Simulation summary

With PBEsol, we obtain for Cd₃S₃O₁₀ (No. 4) (remark: doubtful) a hole effective mass mh* harmonically averaged over directions of 4.481 m_e.
Calculations on C (No. 227) (+3% uniaxial strain along [001]) with non-SCC DFTB (tight binding) yield an elastic strain energy of 16.64 meV atom⁻¹ and a σ_uniaxial (tensile > 0) of 31.08 GPa.
With PBE+U, we obtain for Na3Ag2NiO4 (Pmn21) a magnetic moment of 0.00 μ_B/atom.
Calculations on TaLaO₄ (No. 13) (+1% uniaxial strain along [001], other dimensions held) with r2SCAN yield an average electron effective mass of 1.67 m_e.
With PBEsol, we obtain for AlGa₂As₃ (No. 44) (+1% biaxial strain in the (001) plane) a maximum first-shell Al–neighbour separation r_max of 2.468 Å and an ε⊥ (normal to the (001) plane) of -0.950 %.
Calculations on bcc Mo with LDA yield a mean density of states in a window of roughly ±0.2 eV centred on EF of 0.641 states/eV per atom, a mean magnitude of the group velocity on the Fermi surface of 7.721 10⁵ m/s, a G_Hill of 129.4 GPa, a VRH-averaged elastic modulus E of 339.6 GPa, an elastic stiffness constant C11 of 525.5 GPa and an elastic stiffness constant C12 of 188.2 GPa. In experiments on Mo (Im-3m), the shear modulus is 125 GPa (bcc, polycrystal), the Young's modulus is 329 GPa (fibre), the C11 is 440.8 GPa (bcc, single crystal, 298 K) and the C12 is 172 GPa (cubic, single crystal, 298 K, adiabatic).
Calculations on Hg₄Mg₂S₃Te₃ (No. 156) with PET-MAD-S 1.6 (machine-learned potential) (remark: without LO-TO splitting) yield a top zone-centre optical mode of 347 cm^-1.
Calculations on SnPb₂S₂Se (No. 107) (+1.5% uniaxial strain along [100]) with PBEsol yield an atomic volume of 26.1 A^3/atom.
With PET-OMat-S (machine-learned potential), we obtain for MnPt (P4/mmm) (remark: not the ground state) an atomic volume of 15.0 A^3/atom. In the lab, it shows a volume of 14.66 Å³/atom (diffraction).
With vdW-DF-C09, we obtain for TiSiN₂O (No. 9) (at 4 GPa) an atomic volume of 12.8 A^3/atom.
Calculations on CdI2-type MgI₂ (No. 164) with PBE+D3(BJ) yield a G_Hill of 10.56 GPa, a VRH-averaged elastic modulus E of 26.41 GPa, an elastic stiffness constant C11 of 49.46 GPa, an elastic stiffness constant C12 of 13.80 GPa and an elastic stiffness constant C13 of 6.28 GPa.
Calculations on Mg₅CdO₆ (No. 8) with HSE06@PBE yield a calculated VBM–CBM gap of 3.51 eV.
Calculations on a two-dimensional structure of TiS₂ (on the lattice of SnS2) with PET-MAD-S 1.6 (machine-learned potential) yield a lowest q = 0 optical phonon frequency ν_opt (minus sign if imaginary) of -66.70 cm^-1.
With SevenNet-l3i5 (machine-learned potential), we obtain for MnFeNi2 (Pmmm) an incompressibility of 141 GPa.
Calculations on AlGaP₂ (No. 8) with PBEsol (remark: doubtful) yield an average electron effective mass of 0.34 m_e.
Calculations on Cu₂AgGe (No. 6) with r2SCAN yield a mean bond length between the Ge site and its 12 nearest neighbours of 2.729 Å.
With r2SCAN, we obtain for cubic Rb₂SiF₆ (No. 225) (+1% uniaxial strain along [001], other dimensions held) (remark: without LO-TO splitting) a top zone-centre optical mode of 726 cm^-1. In the lab, unstrained Rb2SiF6 (Fm-3m) shows a highest zone-centre phonon of 732 cm⁻¹ (powder, infrared absorption in Nujol mull).
Calculations on GeSi₃ (No. 115) (+2% biaxial strain in the (100) plane) with PET-MAD-S 1.6 (machine-learned potential) yield an atomic volume of 21.4 A^3/atom.
Calculations on RuLa₂LiO₆ (No. 14) (-2.25% biaxial strain in the (010) plane) with PBE yield an average electron effective mass of 1.57 m_e.
Calculations on ReTe₂ (No. 194) with rev-vdW-DF2 yield an atomic volume of 26.1 A^3/atom.
With PBE+D3(BJ), we obtain for NbReS2Te2 (P-6m2) an atomic volume of 21.1 A^3/atom.
With PBEsol+U, we obtain for γ-CuBr (No. 216) an atomic volume of 21.9 A^3/atom. Measurements on CuBr (F-43m) find a volume of 23.03 Å³/atom (diffraction).
Calculations on NbTaCN (No. 160) with LAK yield an atomic volume of 11.5 A^3/atom.
Calculations on BiMnSe3 (C2/m) (on the lattice of BiMnS3) with HSE06 yield a magnetic moment of 0.00 μ_B/atom.